[r²SCAN] AgCuZnF6 in R-3: volume = 12.8 Å³/atom
[r²SCAN] Cs2SF6 in P4mm, tetragonal: volume = 20.3 Å³/atom
[HSE06+D3] chlorine cyanide (CNCl) in Pmmn, orthorhombic: volume = 20.5 Å³/atom [measured: volume = 21.63 Å³/atom (diffraction)]
[r²SCAN] SrAlSnH in P3m1: volume = 22.4 Å³/atom